ordered In$_{0.5}$Al$_{0.5}$P$_{0.5}$Sb$_{0.5}$ (#156) / AM05 (remark: doubtful: the gap is so narrow that the bands may be crossed or inverted) / computed energy gap: 0.1 eV
MoSeTe (#187), (0001)-plane biaxial strain: -4.5% / r2SCAN+D3(BJ) (remark: without LO-TO splitting) / highest optical phonon frequency at Γ: 358 cm-1
Al3P2As (P3m1), -0.75% uniaxial strain along [0001] / MS2 / average volume per atom: 21 Å3/atom
BaFe2PAs (I4mm), +3% biaxial strain in the (110) plane / SCAN / average volume per atom: 19 Å3/atom
ordered ZnIn$_{0.5}$Al$_{1.5}$O$_{4}$ (#8), (100)-plane biaxial strain: -3% / MACE-MPA-0 (machine-learned potential) / strain energy: 21.76 meV atom⁻¹ / direction-averaged in-plane stress σ$_{ip}$ (positive for tension): -11.41 GPa
CdHgSSe (P3m1), +1% biaxial strain in the (0001) plane / PBE0 / computed E$_{g}$^dir: 1.244 eV
Ag1 F6 K2 Mn1 (Fm-3m) / r2SCAN meta-GGA / magnetic moment per atom: 0.4 μB/atom
tetragonal PbTiO$_{3}$ (#99), (110)-plane biaxial strain: -2% / PBE0 / computed E$_{g}$^dir: 4.567 eV
AlB$_{3}$N$_{4}$ (#25), at 1.5 GPa / rev-vdW-DF2 / average volume per atom: 9 Å3/atom
B2 RuAl / DFT (PBEsol) / elastic stiffness c44: 138.0 GPa / Poisson's ratio from the Hill-averaged bulk and shear moduli: 0.275 / longitudinal sound velocity v$_{l}$ (polycrystalline): 6.828 km s⁻¹ / polycrystalline transverse sound velocity: 3.805 km s⁻¹ / θ$_{D}$ from the mean sound velocity: 534.1 K [experiment: Poisson's ratio = 0.28 (polycrystal, experimental column of Table 8)]
Ba₂HfRuO₆ (P4/mmm, #123), (001) in-plane biaxial strain of +1.6%, no out-of-plane cell relaxation / r2SCAN meta-GGA (remark: not the ground state) / mean density of states in a window of roughly ±0.2 eV centred on E$_{F}$: 0.239 states/eV per atom / spin polarization around the Fermi energy: -76.40 % / highest spin moment of any atom: 1.593 μB / direction-averaged in-plane stress σ$_{ip}$ (positive for tension): 5.794 GPa
Ba$_{3}$Al$_{2}$Si$_{2}$ (#71), (010)-plane biaxial strain: +2% / PET-OMAD-S (machine-learned potential) / average volume per atom: 31 Å3/atom [experiment: unstrained Ba3Al2Si2 (Immm): volume = 29.86 Å³/atom (diffraction)]
GaAl$_{2}$BN$_{4}$ (#187) / MACE-MPA-0+D3(BJ) (machine-learned potential) (remark: doubtful: it relaxed to a cell whose proportions differ from the given one's by over 8%) / Hill shear modulus: 22.50 GPa / Young's modulus (Voigt–Reuss–Hill average): 61.82 GPa / elastic stiffness c11: 321.6 GPa / elastic stiffness c12: 298.1 GPa / elastic stiffness c13: 18.46 GPa / elastic stiffness c33: 15.67 GPa
ordered MoS$_{1.5}$Se$_{0.5}$ (#11) / rev-vdW-DF2 / average volume per atom: 19 Å3/atom
Ga2PN (P-4m2) / DFT (PBEsol) / min. optical phonon freq. at Γ (imag. as negative): 127.2 cm-1
palmierite-type Ba$_{3}$Nb$_{2}$O$_{8}$, +3% uniaxial strain parallel to [1$\bar{1}$00] / DFT (PBE) / computed energy gap: 4.5 eV